Computed values

At the HSE06 level, wurtz-stannite AgCd$_{2}$GaS$_{4}$ shows a lattice constant a of 8.200 Å and a lattice constant b of 6.954 Å. In experiments on it, a = 8.139, b = 6.939, c = 6.601 Å (293 K, diffraction, on the paper's own axes).

At the MS2 level, zircon-type holmium phosphate shows an elastic constant C33 of 379 GPa, an elastic constant C44 of 75.0 GPa and an elastic constant C66 of 19.7 GPa.

At the PBE+D3 level, B2 YAu in Pm-3m, No. 221 shows a volume of 22.5 Å³/atom. When YAu (Pm-3m) is measured, the volume is 22.54 Å³/atom (diffraction).

At the PBE level, D03 triiron aluminide shows an elastic constant C33 of 203 GPa, an elastic constant C44 of 141 GPa and an elastic constant C66 of 141 GPa. As measured, Fe3Al (Fm-3m) has a C44 of 138 GPa (sound velocities).

At the vdW-DF3-opt2 level, NbBr$_{5}$ (niobium pentabromide) in P-1, No. 2 shows a formation energy of -0.87 eV/atom. Experiment gives NbBr5 (phase not stated) a formation enthalpy of -133 kcal/mol (298 K).

According to r2SCAN+rVV10, cobalt chromite spinel has a spin moment of Co of 2.38 μB and a spin moment of Cr of 2.41 μB.

At the vdW-DF-cx level, LuMnO3 in P63cm shows a spin moment of Mn of 3.03 μB. As measured, it has an ordered moment of 3.3 μB (for Mn, 10 K, neutron powder diffraction).

According to PBE, Gd$_{5}$Si$_{3}$ in P6$_{3}$/mcm, No. 193 has a formation energy of -0.67 eV/atom.

According to r2SCAN, CuNb$_{3}$O$_{8}$ in P2$_{1}$/c, No. 14 has a lattice constant a of 7.524 Å and a lattice constant c of 15.317 Å. In experiments on CuNb3O8 (P21/c), a = 7.536 Å (powder X-ray diffraction, on the paper's own axes).

According to r2SCAN+rVV10, K2Ce(PO4)2 in I41/amd has a volume of 15.9 Å³/atom. Experimentally, it has a volume of 15.86 Å³/atom (diffraction).

At the vdW-DF-cx level, kagome-staircase nickel orthovanadate shows an elastic constant C33 of 226 GPa, an elastic constant C44 of 59.3 GPa and an elastic constant C66 of 64.2 GPa.

At the HSE06+D3 level, perovskite erbium orthoferrite shows a static dielectric constant of 23.6.